Calculated properties

Na2CuCl3 in P-3m1, at 3 GPa
functional: GGA-PBEsol
cell length a: 3.735 Å
lattice parameter c: 9.039 Å
D_calc: 3.283 g/cm3
average nearest-neighbour interatomic distance: 2.601 Å
distance from copper to the closest atom in its first coordination shell: 2.510 Å
longest Cu–X distance (X = first-shell neighbor): 2.510 Å

VMoN2 in P-6m2, +2% biaxial strain in the (0001) plane
functional: GGA-PBEsol
cell length a: 2.835 Å
lattice parameter c: 10.79 Å
D_calc: 7.736 g/cm3
average nearest-neighbour interatomic distance: 2.104 Å
distance from nitrogen to the closest atom in its first coordination shell: 2.066 Å
longest N–X distance (X = first-shell neighbor): 2.175 Å

Pt4GeSi in P-6m2
functional: r²SCAN
cell length a: 4.113 Å
lattice parameter c: 6.275 Å
D_calc: 15.91 g/cm3
average nearest-neighbour interatomic distance: 2.525 Å

rhombohedral GeSe
functional: GGA-PBEsol
cell length a: 3.916 Å
lattice parameter c: 9.817 Å
D_calc: 5.792 g/cm3
average nearest-neighbour interatomic distance: 2.670 Å
shortest distance between germanium and a neighbouring atom: 2.670 Å
lab value: c = 10.01 Å (powder XRD); GeSe (orthorhombic, Pnma): density 5.6 g/cm³ (298 K)

TiSi2C3 in P3m1, at 5 GPa
functional: GGA-PBEsol
cell length a: 2.786 Å
lattice parameter c: 9.290 Å
D_calc: 3.726 g/cm3
average nearest-neighbour interatomic distance: 1.831 Å
distance from carbon to the closest atom in its first coordination shell: 1.542 Å
longest C–X distance (X = first-shell neighbor): 1.678 Å

AuSbS2 in P3m1, at 2 GPa
functional: GGA-PBEsol
cell length a: 4.416 Å
lattice parameter c: 5.749 Å
D_calc: 6.548 g/cm3
average nearest-neighbour interatomic distance: 2.433 Å
distance from sulfur to the closest atom in its first coordination shell: 2.433 Å
longest S–X distance (X = first-shell neighbor): 2.601 Å

Mo2NbCN2 in Pm, -3.6% biaxial strain in the (001) plane
functional: GGA-PBEsol
cell length a: 4.876 Å
length of lattice vector b: 2.751 Å
lattice parameter c: 5.304 Å
D_calc: 8.522 g/cm3
average nearest-neighbour interatomic distance: 2.020 Å
distance from nitrogen to the closest atom in its first coordination shell: 1.987 Å

Ti4GeSi7 in C2
functional: GGA-PBEsol
cell length a: 4.787 Å
length of lattice vector b: 8.224 Å
lattice parameter c: 8.531 Å
D_calc: 4.555 g/cm3
average nearest-neighbour interatomic distance: 2.524 Å
conventional-cell β: 90.01 deg

KLiFeO2 in Cccm
functional: PBE+U
cell length a: 8.955 Å
length of lattice vector b: 9.000 Å
lattice parameter c: 6.866 Å

WTaTe4 in P-6m2, +1.5% biaxial strain in the (0001) plane
functional: rev-vdW-DF2
cell length a: 3.659 Å
lattice parameter c: 13.83 Å
D_calc: 9.062 g/cm3
average nearest-neighbour interatomic distance: 2.780 Å
distance from tungsten to the closest atom in its first coordination shell: 2.759 Å
longest W–X distance (X = first-shell neighbor): 2.759 Å

VN in P63/mmc, started as P63/mmc
functional: GGA-PBE
cell length a: 2.751 Å
lattice parameter c: 10.59 Å
D_calc: 6.215 g/cm3
average nearest-neighbour interatomic distance: 2.064 Å
shortest distance between vanadium and a neighbouring atom: 2.060 Å
lab value: VN (cubic, Fm-3m): density 6.04 g/cm³

Ag2NiInF7 in Imma
functional: PBE+U
cell length a: 7.592 Å
length of lattice vector b: 10.79 Å
lattice parameter c: 7.974 Å
lab value: a = 7.499, b = 10.622, c = 7.822 Å (powder, on the paper's own axes)

K3RbO2 in Pn-3m, at 4 GPa
functional: r²SCAN
cell length a: 6.264 Å
D_calc: 3.172 g/cm3
average nearest-neighbour interatomic distance: 2.712 Å
average distance from the Rb site to its 4 nearest neighbors: 2.712 Å

δ-TiH2
functional: GGA-PBEsol
cell length a: 4.376 Å
D_calc: 3.954 g/cm3
average nearest-neighbour interatomic distance: 1.895 Å
lab value: a = 4.454 Å (CaF2 type), density 3.752 g/cm³ (fcc)

CoRh2CuAl8 in Cmmm, -3% biaxial strain in the (100) plane
functional: GGA-PBE
cell length a: 5.553 Å
length of lattice vector b: 8.246 Å
lattice parameter c: 8.222 Å
D_calc: 4.801 g/cm3
average nearest-neighbour interatomic distance: 2.461 Å
distance from aluminum to the closest atom in its first coordination shell: 2.429 Å

CdZnHg2Te4 in P-42m, +1% uniaxial strain along [001]
functional: GGA-PBEsol
cell length a: 6.381 Å
lattice parameter c: 6.465 Å
D_calc: 6.871 g/cm3
average nearest-neighbour interatomic distance: 2.716 Å
distance from cadmium to the closest atom in its first coordination shell: 2.810 Å
longest Cd–X distance (X = first-shell neighbor): 2.810 Å

K2PtBr4 in P4/mmm, +1.6% biaxial strain in the (001) plane
functional: GGA-PBE
cell length a: 7.619 Å
lattice parameter c: 4.443 Å
D_calc: 3.817 g/cm3
average nearest-neighbour interatomic distance: 2.763 Å
distance from bromine to the closest atom in its first coordination shell: 2.468 Å
longest Br–X distance (X = first-shell neighbor): 2.468 Å
lab value: unstrained K2PtBr4 (P4/mmm): a = 7.35, c = 4.326 Å (cell quoted from ICSD 6063)

Ti2MoCu3 in P3m1, at 15 GPa
functional: GGA-PBEsol
cell length a: 2.587 Å
lattice parameter c: 13.15 Å
D_calc: 8.332 g/cm3
average nearest-neighbour interatomic distance: 2.552 Å
average distance from the Mo site to its 12 nearest neighbors: 2.666 Å

Mn2FeCo in Pmmm
functional: LDA
cell length a: 2.696 Å
length of lattice vector b: 3.901 Å
lattice parameter c: 3.953 Å
D_calc: 8.975 g/cm3
average nearest-neighbour interatomic distance: 2.371 Å
distance from iron to the closest atom in its first coordination shell: 2.371 Å

Ga2AlAs2Sb in Imm2
functional: r²SCAN
cell length a: 4.128 Å
length of lattice vector b: 4.131 Å
lattice parameter c: 17.48 Å
D_calc: 4.879 g/cm3
average nearest-neighbour interatomic distance: 2.503 Å
distance from antimony to the closest atom in its first coordination shell: 2.607 Å

BiSbO4 in P21/c, -4.5% biaxial strain in the (001) plane
functional: GGA-PBEsol
cell length a: 5.486 Å
length of lattice vector b: 8.195 Å
lattice parameter c: 7.925 Å
D_calc: 7.687 g/cm3
average nearest-neighbour interatomic distance: 2.008 Å
distance from oxygen to the closest atom in its first coordination shell: 1.904 Å

LuOI in P4/nmm
functional: PBE+D3(BJ)
cell length a: 3.855 Å
lattice parameter c: 9.080 Å
D_calc: 7.824 g/cm3
average nearest-neighbour interatomic distance: 2.577 Å
distance from iodine to the closest atom in its first coordination shell: 3.310 Å
longest I–X distance (X = first-shell neighbor): 4.174 Å
lab value: a = 3.858, c = 9.189 Å

HfSi2N4 in Cc, at 6 GPa
functional: GGA-PBEsol
cell length a: 6.131 Å
length of lattice vector b: 9.495 Å
lattice parameter c: 5.642 Å
D_calc: 6.707 g/cm3
average nearest-neighbour interatomic distance: 1.751 Å
distance from nitrogen to the closest atom in its first coordination shell: 1.660 Å

In2PSb in P3m1, at 3 GPa
functional: LDA
cell length a: 4.255 Å
lattice parameter c: 7.060 Å
D_calc: 5.735 g/cm3
average nearest-neighbour interatomic distance: 2.561 Å